Computed values

Crystal  Space group  System  Functional  Calculated E_gap [eV]  experiment
Al2V3Mo2  C2/m, #12  in the unit cell of Hf2V3Mo2  HSE12s  0.00  -
Ba2In2O5  Ima2  -  GGA-PBEsol  0.93  optical gap = 2.94 eV (at an unstated temperature, by diffuse reflectance spectroscopy, on a polycrystal)
TiSe2  Pbcn  on the lattice of PbSe2  GGA-PBEsol  0.32  unstrained TiSe2 (1T, normal state (1x1x1), P-3m1): band gap = 0.08 eV (300 K, ARPES)
Cd2WNbN4  P-6m2, #187  P = 5 GPa  r²SCAN  0.00  -
ScP  P-6m2, #187  uniaxial strain ε = +3% along [11-20]  HSE  0.00  unstrained ScP (Fm-3m): band gap = 1.1 eV (p to d gap)
Al3GaS4F4  P3m1  -  HSE06+D3  4.99  -
C8H7ClO2Ru  P-1, #2  +3% (001) biaxial strain  B1WC  3.97  -
ZrTi2Pt2NiGe3  Cm  -  M06-2X  2.83  -
CsCl-type YSb  Pm-3m, #221  -  HSE  0.00  -
TiB  Pnma, #62  -  r²SCAN  0.00  band gap = 0 eV (a metal, no gap)
ordered Rb1.5K0.5CuSb  Pm, #6  uniaxial strain ε = -1.2% along [100]  HSE  1.76  -
stannite Cu2ZnSnSe4  -  under +4.5% shear between [110] and [001]  HSE  0.56  unstrained Cu2ZnSnSe4 (kesterite, I-4): band gap = 1.0 eV (approximate value)
Rb2KAu3Bi2  R-3m, #166  under +3% shear between [0001] and [11-20]  HSE  1.46  -
Zr2VAl3  R-3m, #166  ferromagnetic (10-11) sheets with alternating magnetization  HSE  0.00  -
MgInB4  P6/mmm, #191  -  HSE12  0.00  -
CaIrAl4Si2  P4/mmm, #123  under +1.2% shear between [100] and [001]  HSE  0.00  -
Rb4TeSSe4  Cm  +2.4% biaxial strain in the (100) plane  GGA-PBEsol  0.73  -
ordered ScBiTe0.5Se0.5  P4mm, #99  -1% (100) biaxial strain  HSE03  0.00  -
ordered AlP0.5As0.5  Pmn21, #31  uniaxial strain ε = -2.4% along [010]  DD-r2SCANH  2.38  -
ordered In0.5Ga0.25Al0.25N  Imm2, #44  +2% (001) biaxial strain  LDA  0.37  -
C13H11Br2N2Sb  Cm, #8  +1% (001) biaxial strain  GGA-PBEsol  1.96  -
Mg6PbO8  Fm-3m, #225  -  MS2  2.63  -
TiGa2F8  C2/m  -  HSE  3.41  -
Ba2TiSnS6  P4mm  -0.8% biaxial strain in the (001) plane  GGA-PBEsol  0.00  -
Ni6SiC2F6  P-31m  -  HSE  0.55  -
Mg2Lu2Pt3  R-3m, #166  -  OFR2  0.00  -
In2AgAu3Sn3  P3m1, #156  under +6.75% shear between [11-20] and [0001]  r²SCAN  0.00  -
ZrMo2Se4Te2  Cm, #8  -1.5% (010) biaxial strain  HSE  0.39  -
Au2Sn2Te3  P21/c, #14  in the unit cell of Ag2Sn2Te3  optB88-vdW  0.00  -
PbBeSTe  R3m, #160  P = 0.5 GPa  r²SCAN  0.00  -
In4NP2As  P-4m2, #115  Pmm2 ordering, 57% unlike pairs  HISS  0.62  -
Fe2Co3Pd4  C2/m, #12  -  HISS  0.00  -